First-principles data

compound  symmetry  system  experiment  theory  remark  result
Si<sub>7</sub>CGe<sub>6</sub>  Cm  -  -  LDA  -  heat of formation 0.12 eV per atom
HfTi<sub>3</sub>CN<sub>3</sub>  R3m  Zr substituting for Hf, 1 out of 4  -  r²SCAN  -  near-Fermi-level density of states (DOS, window half-width ≈ 0.4 eV) 0.346 states/eV per atom
Ga<sub>2</sub>Li<sub>3</sub>(0001)  R-3m  4.6 Å thick film  -  GGA-PBE  -  near-Fermi-level density of states (DOS, window half-width ≈ 0.2 eV) 0.520 states/eV per atom
Ni2GeSi  Pmc21  -  -  SevenNet-0 (machine-learned potential)  -  B<sub>0</sub> 148 GPa
LiSbSe<sub>2</sub>(010)  Cm  8.6 Å thick film  -  GGA-PBE  -  valence band maximum below the vacuum level 4.95 eV
tetragonal ZrOS(100)  -  9.0 Å thick film  -  GGA-PBEsol  -  electron affinity 4.37 eV
ordered ZnS<sub>0.5</sub>Se<sub>0.5</sub>(11-20)  R3m  3.9 Å thick film  -  LDA  -  electron affinity 3.61 eV
PbPTe<sub>3</sub>  -  atomically thin sheet  -  GGA-PBEsol  -  electron affinity 4.05 eV
NbNO  I41md  (110) surface, 7.0 Å film  -  GGA-PBE  -  surface energy 1.33 J/m^2
HfN  Immm  -  HfN (Fm-3m): volume 11.53 Å³/atom (diffraction)  GGA-PBEsol  -  atomic volume 11.3 Å³/atom
NiPdGeSi  P2<sub>1</sub>/m  -  -  AM05  -  near-Fermi-level density of states (DOS, window half-width ≈ 0.2 eV) 0.302 states/eV per atom
HgMg<sub>3</sub>STe<sub>3</sub>(11-20)  P3m1  8.9 Å thick film  -  PET-MAD-S 1.6 (machine-learned potential)  -  surface energy 0.26 J/m^2
HgTe  -  (110) slab, with a thickness of about 12 Å  -  HSE06@PBE  -  calculated lowest direct bandgap 0.987 eV
monoclinic Ga<sub>2</sub>S<sub>3</sub>  -  -  band gap 2.8 eV  PBE0@PBE  -  calculated VBM–CBM gap 3.65 eV
TiMo2Si6  C222  (001) surface, 13.0 Å film  -  GGA-PBE  -  near-Fermi-level density of states (DOS, window half-width ≈ 0.2 eV) 0.468 states/eV per atom
CuAlNCl  P3m1  (11-20) surface, 9.7 Å film  -  PBE+D3  -  electron affinity 3.61 eV
WReS<sub>3</sub>Se  P3m1  -  -  LDA  doubtful: it includes the strain energy of another functional's geometry  ΔE<sub>mix</sub> vs. P3m1 W<sub>2</sub>S<sub>3</sub>Se and P3m1 Re<sub>2</sub>S<sub>3</sub>Se 28.49 meV per atom
ordered Mg<sub>0.625</sub>Zn<sub>0.375</sub>O  R3m  F substituting for O (site 3 of 8), 4.17% F doping  -  GGA-PBE  doubtful  net spin magnetic moment per cell 0.000 μB; maximum local spin moment 0.000 μB
Co<sub>3</sub>Si<sub>2</sub>  P-6m2  -  -  GGA-PBEsol  -  atomic volume 11.5 Å³/atom
W2MoSi6  C222  (001) surface, 19.8 Å film  -  HSE06+D3(BJ)-ATM  -  calculated VBM–CBM gap 0.00 eV
CsZnBAs2O8  P-1  -  -  MACE-MPA-0 (machine-learned potential)  -  heat of formation -1.81 eV per atom
δ-GaSe  P6<sub>3</sub>mc  atomically thin sheet, thickness of 3 layers  GaSe (phase not stated): ionisation energy 5.4 eV  PBEsol+D3(BJ)  -  valence band maximum below the vacuum level 5.24 eV
CdI2-type HfS<sub>2</sub>  -  atomically thin sheet, thickness of 3 layers  -  PBE0@PBE  -  electron affinity 4.54 eV
Sn<sub>2</sub>CdCaO<sub>6</sub>  R3  -  -  GGA-PBEsol  -  heat of formation -1.94 eV per atom
Ga<sub>4</sub>PBi<sub>2</sub>Sb  I-42m  -  -  PBEsol+D3  doubtful: it includes the strain energy of another functional's geometry  heat of formation -0.07 eV per atom
BiIn<sub>2</sub>  P6<sub>3</sub>/mmc  neutral vacant In site (11-fold site), 36 atoms/cell  -  LDA  -  average nearest-neighbor outward relaxation at the defect site -0.068 Å; maximum change in position of a host atom 0.141 Å
TaP  Fdd2  -  TaP (I41md): band gap 0 eV (metallic, no gap)  HSE03  -  calculated VBM–CBM gap 0.00 eV
PtCuTeS  I-4m2  -  -  LAK  doubtful: it includes the strain energy of another functional's geometry  ΔE<sub>mix</sub> vs. P4/mmm PtCuTe<sub>2</sub> and P4/mmm PtCuS<sub>2</sub> 65.01 meV per atom
BiMg<sub>2</sub>Li<sub>2</sub>As  Pmm2  neutral vacant Mg site (11-fold site), 36-atom supercell, referenced to the pure elements  -  MACE-MPA-0 (machine-learned potential)  -  E<sub>form</sub> 1.08 eV
MoW<sub>3</sub>S<sub>2</sub>O<sub>6</sub>  Cm  -  -  PET-MAD-S 1.6+D3(BJ) (machine-learned potential)  -  atomic volume 13.3 Å³/atom
CuNi  -  (100) slab, t<sub>film</sub> ≈ 8 Å, surface ∥ parent {111}_cubic  -  WC  -  near-Fermi-level density of states (DOS, window half-width ≈ 0.2 eV) 1.171 states/eV per atom; spin polarisation in the vicinity of the Fermi level -52.95 %; maximum local spin moment 0.314 μB
Si<sub>2</sub>GeO<sub>6</sub>  C2  -  -  BLYP  doubtful: it includes the strain energy of another functional's geometry  ΔE<sub>mix</sub> vs. P3221 SiO<sub>2</sub> and P3221 GeO<sub>2</sub> 13.23 meV per atom